Within r2SCAN+D3, europium iridium germanide (EuIrGe3) in I4mm is found to have a spin moment of Eu of 6.75 μB.
Experimentally, NdN (Fm-3m) has a volume of 17.18 Å³/atom (diffraction). Within r2SCAN-L, neodymium nitride (NdN) in Fm-3m is found to have a volume of 17.1 Å³/atom.
In the lab, ZrB2 (P6/mmm) shows a volume of 10.18 Å³/atom (diffraction). Within r2SCAN meta-GGA, AlB2-type ZrB2 is found to have a volume of 10.3 Å³/atom.
cubic BaZrO3 was studied in HSEsol (remark: the highest of several), where its LO phonon at Γ equals 717 cm⁻¹.
Experiment gives La2O2Te (I4/mmm) a volume of 22.26 Å³/atom (diffraction). La2O2Te in I4/mmm was studied in r2SCAN meta-GGA, where its volume equals 22.5 Å³/atom.
In the lab, SrMoO4 (I41/a) shows a highest zone-centre phonon of 888 cm⁻¹ (spontaneous Raman). scheelite-type SrMoO4 in I41/a was studied in PET-OMat, harmonic, on a structure that the potential relaxed and DFT didn't (remark: without LO-TO splitting), where its highest zone-center phonon equals 818 cm-1.
Within RPBE, barium erbium copper oxide (BaEr2CuO5) in Pnma (remark: 4f levels left out) is found to have a computed least direct gap of 0.88 eV.
Within SCAN, B3 BeTe is found to have an elastic constant C33 of 101 GPa, an elastic constant C44 of 52.7 GPa and an elastic constant C66 of 52.7 GPa.
Measurements on GeS2 (P21/c) find a formation enthalpy of -125 kJ/mol (at 298 K, by fluorine bomb calorimetry). Within B3LYP, orthorhombic GeS2 (remark: it relaxed far from the starting structure) is found to have a formation energy of -0.38 eV/atom.
In the lab, PbCuAsS3 (Pmn21) shows a static permittivity of 40 (seligmannite, 295 K, at 2 GHz). seligmannite PbCuAsS3 was studied in B3LYP, where its static dielectric constant equals 13.5.
When IrS2 (Pnma) is measured, a = 19.791, b = 3.567, c = 5.624 Å (diffraction, on the paper's own axes). Within PBE0, iridium sulfide (IrS2) in Pnma is found to have a lattice constant a of 19.739 Å, a lattice constant b of 3.572 Å and a lattice constant c of 5.623 Å.
Within HSEsol, intermetallic Fe2MnGa in Fm-3m is found to have a computed band gap of 0.00 eV.
Within DFT-LDA, rhombohedral Cs4PbBr6 is found to have a formation energy of -1.59 eV/atom.
In experiments on VMoO5 (P4/n), the optical gap is 0.9 eV (direct allowed extrapolation, lower of two edges, photoacoustic spectroscopy). Within r2SCAN0, vanadium molybdenum oxide (VMoO5) in P4/n is found to have a computed least direct gap of 4.62 eV.
Measurements on PdTe2 (P-3m1) find a = 4.04, c = 5.11 Å (hexagonal). Within HSE06+D3, PdTe2 in P-3m1 is found to have a lattice constant a of 4.001 Å and a lattice constant c of 4.916 Å.
Measurements on HfAl3 (I4/mmm) find a = 3.98 Å (ZrAl3 type (DO23), slightly Al-rich). Within DFT-LDA, D023 HfAl3 in I4/mmm is found to have a lattice constant a of 3.929 Å and a lattice constant c of 16.893 Å.
When Ag7AsS6 (P213) is measured, the volume is 20.52 Å³/atom (diffraction). Within r2SCAN0, Ag7AsS6 in P213 is found to have a volume of 20.9 Å³/atom.
In the lab, Br1 F1 Pb1 (P4/nmm) shows a = 4.18, c = 7.59 Å (PbFCl type). Br1 F1 Pb1 in P4/nmm was studied in optB86b-vdW, where its lattice constant a equals 4.187 Å and its lattice constant c equals 7.597 Å.
In the lab, ZnSiP2 (I-42d) shows a = 5.4, c = 10.44 Å. chalcopyrite ZnSiP2 in I-42d was studied in optB88-vdW, where its lattice constant a equals 5.416 Å and its lattice constant c equals 10.538 Å.
Experiment gives N2 O6 Sr1 (Pa-3) a volume of 13.29 Å³/atom (173 K, diffraction). N2 O6 Sr1 in Pa-3 was studied in MS2, where its volume equals 13.2 Å³/atom.
Within DD-r2SCANH with spin-orbit coupling, Sr-åkermanite (Sr2MgSi2O7) in P-42_1m (on the r2SCAN structure) is found to have a computed least direct gap of 8.76 eV.
When V3Si (Pm-3n) is measured, the volume is 13.03 Å³/atom (diffraction). Within MS2, cubic V3Si is found to have a volume of 12.8 Å³/atom.
type-II clathrate Na3Si17 was studied in AM05, where its formation energy equals -0.02 eV/atom.
Experimentally, Al1 O8 Te2 V1 (P21/c) has a band gap of 2.9 eV (UV-vis diffuse reflectance). Al1 O8 Te2 V1 in P2_1/c (on the r2SCAN+rVV10 structure) was studied in r2SCAN with its own U and V, where its computed band gap equals 3.81 eV.
Experimentally, BiB3O6 (C2) has a = 7.116, b = 4.993, c = 6.508 Å (monoclinic, crystal structure from earlier work, on the paper's own axes). α-BiB3O6 in C2 was studied in B3LYP (remark: it relaxed far from the starting structure), where its lattice constant a equals 6.881 Å, its lattice constant b equals 5.560 Å, its lattice constant c equals 6.683 Å and its cell angle β equals 105.10 degrees.
Within DFT (PBE), La4FeSb2S10 in Pbcm is found to have a formation energy of -1.41 eV/atom.
When Ca5(PO4)3F (P63/m) is measured, the volume is 12.47 Å³/atom (diffraction). Within MS2, Ca5(PO4)3F in P63/m is found to have a volume of 12.4 Å³/atom.
gadolinium scandium sulfide (GdScS3) in Pnma was studied in r2SCAN+D4, where its formation energy equals -2.32 eV/atom.
kagome metal CsTi3Bi5 was studied in AM05, where its magnetic moment equals 0.00 μB/atom.
As measured, Li2MoO4 (R-3) has a static permittivity of 5.61 (rhombohedral, ceramic, microwave frequency, 95.7% dense, cold sintered). Within r2SCAN+D3, phenacite-type Li2MoO4 is found to have a static dielectric constant of 5.2.
In the lab, AgCl (Fm-3m) shows a = 5.549 Å (298 K). Within DFT-LDA, rocksalt AgCl is found to have a lattice constant a of 5.354 Å.
In the lab, KHF2 (I4/mcm) shows a highest zone-centre phonon of 1450 cm⁻¹ (infrared absorption between 90 and 293 K). alpha-KHF2 was studied in B3LYP (remark: without LO-TO splitting), where its highest zone-center phonon equals 1343 cm-1.